Computed values

[r2SCAN] ZnV2O6 (space group I4/mmm, No. 139): theoretical E_g = 3.10 eV; vs measured: ZnV2O6 (C2/m): band gap = 2.09 eV (powder, diffuse reflectance)
[r2SCAN+rVV10] FeSbO3 (space group Pcca): atomic volume = 13.6 A^3/atom
[r2SCAN+D4] Th2RhBi2 (space group Pn-3m, No. 224): density = 10.98 g/cm^3, E_hull (compound itself excluded from the hull) = 113 meV/atom, DOS at E_F = 0.36 per eV per atom
[r2SCAN] K2NiO2 (space group I4/mmm, No. 139): maximum magnetic moment on an individual atom = 1.29 μ_B, net magnetization = 0.00 T, E(lowest non-FM order) − E(FM) = -7.6 meV per magnetic atom
[r2SCAN] Na2PtO2 (space group Immm, No. 71): formation enthalpy = -1.25 eV/atom
[PBEsol] Fe2Co4NiGa3 (space group R-3m, No. 166): theoretical E_g = 0.00 eV
[r2SCAN] Fe3Co2 (space group R-3m, No. 166): atomic volume = 11.4 A^3/atom
[r2SCAN+rVV10] KN3 (space group P4/mmm, No. 123): formation enthalpy = -0.21 eV/atom; vs measured: KN3 (I4/mcm): formation enthalpy = -0.33 kcal/mol